With PBEsol, we obtain for a neutral missing Ti atom in ordered Zr0.5Ti0.5O2 in Pmc2_1, No. 26 (24-atom cell) a mean outward shift of the defect site's first shell of neighbours of 0.324 Å and a largest shift of a host atom of 1.122 Å.
Calculations on the (100) surface of orthorhombic zinc germanium dinitride (5.5 Å film) with PBE yield an electron affinity of 4.2 eV.
Calculations on ordered In0.2Ga0.6Al0.2As in Imm2, No. 44 with HSEsol yield a calculated smallest direct gap of 1.223 eV.
With PBEsol, we obtain for the (11-20) surface of dibarium nitride in R-3m, No. 166 (10.1 Å film) a work function of 0.5 eV.
Calculations on neutral Li in an interstitial position in GeSi2O6 in C2, No. 5 (36-atom cell, from the pure elements) with PBE+D3(BJ) (remark: doubtful: it includes the strain energy of another functional's geometry) yield a formation energy of -0.4 eV.
With PBE+D3(BJ), we obtain for Sn2PtS6 in P-3m1, No. 164 a lattice constant a of 3.632 Å and a lattice constant c of 16.42 Å.
Calculations on the (11-20) surface of Ga2CS in R3m, No. 160 (8.8 Å film) with PBEsol yield a calculated smallest direct gap of 0.778 eV.
Calculations on the (100) surface of ordered Hf0.5Ti0.5O2 in C2/m, No. 12 (15.4 Å film) with r2SCAN+rVV10 yield a surface energy of 1.3 J/m².
Calculations on the (11-20) surface of 211 MAX phase Ti2AlC (4.6 Å film) with PBE yield a surface energy of 2.4 J/m².
Calculations on neutral H in an interstitial position in Sc2PbSnO6 in R3, No. 146 (30-atom cell) with PBEsol yield a largest shift of a host atom of 0.540 Å.
Calculations on the (11-20) surface of ordered Hf0.5Zr0.5C in R-3m, No. 166 (4.9 Å film) with PET-MAD-S 1.6 (machine-learned potential) yield a surface energy of 3.7 J/m².
Calculations on ordered PdSi0.5Ge0.5 in Pmc2_1, No. 26 with PET-OMat-S (machine-learned potential) yield a volume of 16 Å³ per atom.
With HSE03, we obtain for Hf2TiS6 in C2/m, No. 12 a calculated band gap of 0.9 eV.
Experimentally, bulk NiSi (Pnma) has a band gap of 0 eV (a metal, no gap). With WC, we obtain for the (100) surface of MnP-type nickel monosilicide in Pnma, No. 62 (10.3 Å film) a calculated band gap of 0.0 eV.
With SevenNet-0 (machine-learned potential), we obtain for a substitutional Hg impurity at the Ag site in chalcopyrite AIS in I-42d, No. 122 (1 in 8) a substitution energy of 0.1 eV.
In the lab, BP (F-43m) shows a volume of 11.68 Å³/atom (diffraction). With PBE, we obtain for wurtzite boron monophosphide a volume of 12 Å³ per atom.
With r2SCAN, we obtain for the (110) surface of chalcopyrite cadmium germanium diarsenide in I-42d, No. 122 (6.4 Å film) a mean distance to the nearest neighbour of 2.454 Å, a distance between the film's outermost nuclei of 5.060 Å and a shortest distance between two atoms of 2.324 Å.
With PBEsol, we obtain for the (010) surface of Ga2AlN3 in Immm, No. 71 (8.3 Å film) a mean distance to the nearest neighbour of 2.055 Å, a distance between the film's outermost nuclei of 6.306 Å and a shortest distance between two atoms of 1.999 Å.
With revPBE, we obtain for the (110) surface of MnCoPdNi in Pmm2, No. 25 (4.2 Å film) a density of states within about 0.2 eV of the Fermi level of 1.053 states/eV per atom, a spin polarisation near the Fermi level of -65.92 % and a largest spin moment on one atom of 3.941 μB.
With MACE-MPA-0 (machine-learned potential), we obtain for a substitutional Hf impurity at the Y site in YScInN3 in Imm2, No. 44 (1 in 5) a substitution energy of -0.8 eV.
Calculations on Cr4MoW3N8 in P-3m1 with r2SCAN (remark: doubtful) yield a volume of 9 Å³ per atom.
When bulk MgO (Fm-3m) is measured, the band gap is 7.7 eV (approximate). Calculations on the (110) surface of MgO in F-43m (11.4 Å film) with HSE06+D3(BJ) yield a calculated band gap of 4.4 eV.
Calculations on a 2D slab of cadmium(II) chloride in R-3m, No. 166 (1 layer) with rVV10 yield a formation energy of -1.2 eV per atom.
In experiments on Ga2O3 (C2/m), the volume is 10.44 Å³/atom (273 K, diffraction). With AM05, we obtain for beta-Ga2O3 in C2/m a volume of 11 Å³ per atom.